First-principles data

| compound | symmetry | system | theory | remark | result | lab value |
|---|---|---|---|---|---|---|
| NdAlGe | I41md | - | r2SCAN | - | formation energy per atom -0.78 eV per atom | - |
| GdIn3 | Pm-3m | - | PBE+D3 | - | formation energy per atom -0.49 eV per atom | - |
| K2ZnSn2Se6 | P4/ncc | - | SCAN | - | calculated band gap 1.87 eV | K2ZnSn2Se6 (tetragonal): band gap 1.71 eV |
| Zn2GeO4 | R-3 | - | r²SCAN+D4 | - | calculated E_g^dir 2.76 eV | band gap 4.6 eV (willemite) |
| Ba2ZnV2O8 | P21/c | - | SCAN | - | length of lattice vector a 7.921 Å; unit-cell edge length b 16.139 Å; length of lattice vector c 6.141 Å; β 90.47 deg | - |
| hexagonal GaN | - | - | revPBE+D3 | of the electrons alone, at long wavelengths | real part of the refractive index 2.42; refractive index anisotropy (Δn) 0.0387 | refractive index 2.4 (hexagonal) |
| Sc5Sn3 | P63/mcm | - | rVV10 | - | V/N 23.7 Å^3/atom | volume 22.85 Å³/atom (diffraction) |
| clausthalite (PbSe) | - | - | rVV10 | - | bulk modulus B_0 49 GPa | bulk modulus 47.7 GPa (cubic, from single-crystal elastic constants) |
| C16 Zr2Ni | - | - | HSEsol | - | Ni spin moment 0.00 Bohr magnetons | - |
| CrF3 | R-3c | - | HSE06+D3 | D3 may have made this false | calculated E_g^dir 5.29 eV | - |
| RbSc(SeO3)2 | P63mc | structure from r2SCAN relaxation | QSGW with the vertex | - | calculated band gap 8.08 eV | optical gap 4.9 eV (298 K, UV-vis diffuse reflectance) |
| CsCl-type YAu | - | - | optB86b-vdW | - | length of lattice vector a 3.571 Å | a = 3.559 Å (CsCl type, 298 K) |
| perovskite KMgF3 | - | - | r²SCAN0 | - | maximum Gamma-point phonon wavenumber with the LO-TO correction 579 cm^-1 | - |
| B2 PdAl | Pm-3m | - | PBE0 | - | length of lattice vector a 3.052 Å | a = 3.043 Å (CsCl type, high-temperature modification, X-ray diffraction) |
| alpha-KNO3 | Pnma | - | revPBE | - | length of lattice vector a 7.073 Å; unit-cell edge length b 5.635 Å; length of lattice vector c 9.482 Å | a = 6.431 Å (on the paper's own axes) |
| CoSn-type RhPb | - | - | LDA | - | V/N 20.1 Å^3/atom | volume 20.61 Å³/atom (diffraction) |
| CrCl2 | Pnnm | - | PBE | - | formation energy per atom -0.98 eV per atom | formation enthalpy -94.5 kcal/mol (orthorhombic, 298 K) |
| scheelite-type SrMoO4 | I41/a | - | r²SCAN+D3 | - | maximum Gamma-point phonon wavenumber with the LO-TO correction 921 cm^-1 | - |
| KPb2Cl5 | P21/c | - | BLYP | - | calculated band gap 3.46 eV | band gap 4.79 eV (monoclinic) |
| Ag2PdO2 | Immm | structure from r2SCAN relaxation | G0W0 from HSE06 | - | calculated E_g^dir 2.29 eV | - |
| potassium blue bronze (K3Mo10O30) | - | - | optB86b-vdW | - | length of lattice vector a 18.299 Å; unit-cell edge length b 7.561 Å; length of lattice vector c 9.920 Å; β 117.90 deg | - |
| bytízite (Cu3SbSe3) | - | - | PBE | - | length of lattice vector a 8.092 Å; unit-cell edge length b 10.658 Å; length of lattice vector c 6.932 Å | a = 7.987, b = 10.614, c = 6.837 Å (diffraction, on the paper's own axes) |
| Li4GeS4 | Pnma | - | vdW-DF-cx | - | formation energy per atom -1.10 eV per atom | - |
| Mn3Sn | P63/mmc | - | vdW-DF3-opt2 | - | longitudinal sound speed 4.85 km s⁻¹; transverse speed of sound 2.53 km s⁻¹; Debye temperature 346 K | - |
| CsBi3Se5 | Pnma | - | HSE06+D3 | - | formation energy per atom -0.65 eV per atom | - |
| BaZnP2O7 | P-1 | - | BLYP | - | formation energy per atom -2.42 eV per atom | - |
| Cu2CdSiS4 | Pmn21 | structure from r2SCAN relaxation | DD-RSH-CAM with spin-orbit coupling | - | calculated E_g^dir 3.00 eV | band gap 2.45 eV (orthorhombic) |
| trogtalite (CoSe2) | - | - | revPBE+D3 | - | longitudinal sound speed 5.35 km s⁻¹; transverse speed of sound 3.21 km s⁻¹; Debye temperature 420 K | Debye temperature 345 K (calorimetric, low-temperature specific heat) |
| rock salt MnO | - | - | r²SCAN+D4 | - | TO phonon frequency at Γ 239 cm^-1 | zone-centre TO phonon 268 cm⁻¹ (298 K, infrared absorption) |
| fayalite (Fe2SiO4) | - | - | r²SCAN+D4 | - | V/N 10.8 Å^3/atom | volume 10.91 Å³/atom (77 K, diffraction) |
| MnGa4 | Im-3m | - | rev-vdW-DF2 | - | Mn spin moment 1.15 Bohr magnetons | ordered moment 0.8 μB (cubic PtHg4 type, for Mn, 1.5 K, neutron powder diffraction) |
| B2 RuAl | Pm-3m | - | revTPSS | - | bulk modulus B_0 222 GPa | bulk modulus 208 GPa |